DFT results

β-NaFeO2-type zinc germanium nitride, structure relaxed at the r²SCAN level by r²SCANh → theoretical minimum vertical gap between the valence and conduction bands 3.06 eV; vs experiment: band gap 3.4 eV (vapor-liquid-solid grown, photoluminescence)
TlTaS3 in Pnma, on the r2SCAN structure by G₀W₀@HSE06 → theoretical minimum vertical gap between the valence and conduction bands 1.42 eV; vs experiment: optical gap 0.78 eV (at an unstated temperature)
rhombohedral potassium iodate by HSE06, corrected for spin-orbit coupling → theoretical minimum vertical gap between the valence and conduction bands 3.72 eV; vs experiment: KIO3 (P1): optical gap 4.02 eV (single crystal, 298 K, optical absorption edge)
hashemite (barium chromate), structure relaxed at the r²SCAN level by HISS → theoretical minimum vertical gap between the valence and conduction bands 5.03 eV; vs experiment: band gap 2.6 eV
Ba3Sr2Ti5O15 in C2/m by r²SCANh → theoretical minimum vertical gap between the valence and conduction bands 3.16 eV; vs experiment: Ba0.6Sr0.4TiO3 (alloy, Pm-3m): smallest direct gap 3.55 eV (film, optical transmission)
Na5Al3F14 in P4/mnc by BLYP → theoretical minimum vertical gap between the valence and conduction bands 6.53 eV
alpha-dysprosium(III) sulfide, structure relaxed at the r²SCAN level by HSE06 (remark: 4f levels left out) → theoretical minimum vertical gap between the valence and conduction bands 1.51 eV; vs experiment: band gap 1.77 eV (orthorhombic)
bromellite (beryllia), structure relaxed at the r²SCAN level by CAM-B3LYP → theoretical minimum vertical gap between the valence and conduction bands 13.15 eV; vs experiment: band gap 10.6 eV (wurtzite)